Simulation summary

1. Hf2NbWO8 (space group No. 1): GGA-PBE enthalpy of mixing ΔH_mix from the Pc end members HfWO4 and HfNbO4 1.187 meV per atom
2. AlGaP2 (space group P3m1), (11-20) surface, 9.7 Å film: LDA EA 4.20 eV
3. Sb4SSe2Te3, neutral Te-on-Se antisite (6-fold site) in a sheet, 20-atom cell, from the pure elements: PBE+D3(BJ) (remark: doubtful: it includes the strain energy of another functional's geometry) defect formation enthalpy ΔHf 0.39 eV
4. Ga4SSe3 (space group Cm): r2SCAN+D3(BJ) mean atomic volume 23.8 Å³/atom
5. zinc blende CdTe, (110) face, 9.4 Å thick: GGA-PBE ionization potential 5.31 eV; vs lab value: ionisation energy = 5.8 eV ((110) face)
6. ordered SnS1.5Se0.5 (space group No. 156), neutral S_i center, biaxial ε∥ = +1% on (0001), 24 atoms/cell: HSE06 calculated widest gap in the density of states around EF 0.754 eV, calculated gap between the highest occupied and lowest unoccupied levels 0.754 eV
7. VW2Si4Ge2 (space group No. 8): GGA-PBEsol mean atomic volume 13.6 Å³/atom
8. CuGaI4 (space group C2/m), sheet, 3 layers: PET-OMat-S+D3(BJ) (machine-learned potential) cleavage energy Ecl 0.31 J/m^2
9. BiSb3Se3Te3 (space group No. 8), neutral Vac_Se center (site 3 of 3), relative to the pure elements, supercell of 30 atoms: PET-OMat-S+D3(BJ) (machine-learned potential) defect formation enthalpy ΔHf 2.00 eV
10. HfSnGe2O8 (space group C222): GGA-PBE lattice parameter a 5.499 Å, lattice parameter b 10.01 Å, c-axis length 5.500 Å
11. KLaTi2O6 (space group P4/mmm), Cl substituting for O (site 3 of 3), 8.33% Cl: PBE0 (remark: doubtful) calculated widest gap in the density of states around EF 3.151 eV, net μ_spin per cell 0.000 μ_B, maximum spin magnetic moment on a single atom 0.000 μ_B
12. MgCdGa4O8 (space group No. 216), Sn_Ga center, dopant: Sn, 12.5%: GGA-PBE lattice parameter a 8.728 Å, ⟨dNN⟩ (dopant site, 6-fold coordination) 2.138 Å, change in average atomic volume 3.946 %